Computed values

According to PBEsol, Cu₃La₃Sb₄ in No. 220 (under an applied pressure of 6 GPa) has an average volume per atom of 21.7 Å³/atom. According to rSCAN, CoMoTaTi in No. 216 has a density of states within about 0.2 eV of the Fermi energy of 0.537 states/eV per atom and a mean magnitude of the group velocity on the Fermi surface of 3.219 10⁵ m/s. According to rev-vdW-DF2, ReSnNb₂Se₈ in No. 8 (uniaxial strain ε = +2.25% along [010]) has an average volume per atom of 22.8 Å³/atom. At the Stillinger-Weber (force field) level, ZnCd₅S₃Se₃ in No. 156 ((101̄0)-plane biaxial strain: -1.5%) shows an average volume per atom of 24.8 Å³/atom. According to r²SCAN, ordered Cu₃VS₂Te₀.₅Se₁.₅ in No. 8 ((001)-plane biaxial strain: +0.5%) has an a-axis lattice constant of 13.38 Å, a unit cell dimension b of 8.014 Å, a c of 7.644 Å, a density of 4.790 g/cm^3, a mean nearest-neighbour distance of 2.280 Å and a d_min(Se–first shell) of 2.338 Å. According to HSE06, Zn₄PbS₄Te in No. 44 has an a-axis lattice constant of 3.961 Å, a unit cell dimension b of 4.058 Å, a c of 29.91 Å, a density of 5.004 g/cm^3 and a mean nearest-neighbour distance of 2.437 Å. According to r²SCAN, Ni₂Pt₂FeMn in No. 3 (remark: doubtful: it includes the strain energy of another functional's geometry) has a ΔEf of -0.14 eV per atom. According to LDA, CrTe₅ in No. 65 has a magnetic moment per atom of 0.58 μ_B/atom. According to r²SCAN+D3(BJ), In₃Se₂S in No. 156 has an elastic stiffness coefficient c13 of 12.29 GPa, an elastic stiffness coefficient c33 of 31.83 GPa, an elastic stiffness coefficient c44 of 9.77 GPa and a Poisson's ratio (Hill) of 0.263. At the HSE06 level, PdNbSi in No. 62 ((001)-plane biaxial strain: +1%) shows an average volume per atom of 15.1 Å³/atom. According to HSE06, Pd₃Au in No. 65 (remark: doubtful: it relaxed to a cell whose proportions differ from the given one's by over 8%) has a ΔEf of -0.06 eV per atom. At the r²SCAN level, TiCdBaSe₄ in No. 11 ((100)-plane biaxial strain: +1%) shows an a-axis lattice constant of 6.375 Å, a unit cell dimension b of 7.624 Å, a c of 8.863 Å, a density of 4.890 g/cm^3, a mean nearest-neighbour distance of 2.553 Å and a d_min(Ti–first shell) of 2.387 Å. According to PET-OMat-S (machine-learned potential), Zn₃Au₄Mn₂ in No. 12 has a GH of 23.40 GPa, an E_Hill of 65.46 GPa, a Poisson's ratio (Hill) of 0.399, a polycrystalline P-wave velocity of 3.333 km s⁻¹, a polycrystalline transverse sound velocity of 1.367 km s⁻¹ and a θD from the mean sound velocity of 182.4 K. According to r²SCAN, Bi₄Cu₃La₃ in No. 220 (ε = +2% along [110], all other strain components zero) has a strain-induced change in total energy of 3.551 meV per atom and an axial stress under uniaxial loading (tensile positive) of 2.312 GPa. At the r²SCAN level, Ta₂HfSi₂C₅ in No. 160 (remark: doubtful: the average over energy may be far from the value at the Fermi level itself, and can even change the other way) shows a density of states within about 0.2 eV of the Fermi energy of 0.299 states/eV per atom. Experiment gives unstrained MoB2 (P6/mmm) a volume of 8.14 Å³/atom (diffraction). According to HSE06, AlB2-type molybdenum diboride ((112̄0)-plane biaxial strain: -1.5%) has an average volume per atom of 8.4 Å³/atom. At the AM05 level, Bi2Sb4O8BrCl in I4/mmm shows a ΔEf of -1.27 eV per atom. According to HSE06, ZnSr₂F₆ in No. 139 has a density of 4.661 g/cm^3, a mean nearest-neighbour distance of 2.198 Å, an a-axis lattice constant of 4.011 Å, a c of 15.71 Å and a ⟨dNN⟩ (Sr site, 4-fold coordination) of 2.459 Å. At the r²SCAN+D3(BJ) level, PbP₂O₆F₂ in No. 147 (remark: doubtful) shows a hole effective mass (harmonic mean over directions) of 3.879 m0. At the PBEsol level, V6C3N in R3 (on the lattice of Ta6C3N) shows a calculated bandgap energy of 0.00 eV. At the mBJ level, Ge₃Cl₈ in No. 219 (under an applied pressure of 4 GPa) shows a calculated minimum direct band gap of 4.814 eV. At the PBEsol+D3(BJ) level, ordered BaLaCuSe₁.₅S₁.₅ in No. 6 (+4.5% biaxial (001) strain at constant perpendicular cell length) shows a calculated bandgap energy of 1.03 eV. According to MACE-MPA-0 (machine-learned potential), GaInSe₃ in No. 194 has a lowest optical-branch frequency at the BZ center (negative for an imaginary mode) of -90.33 1/cm. At the HSE06 level, Cs3SeO4F in I4/mcm shows an average volume per atom of 23.1 Å³/atom.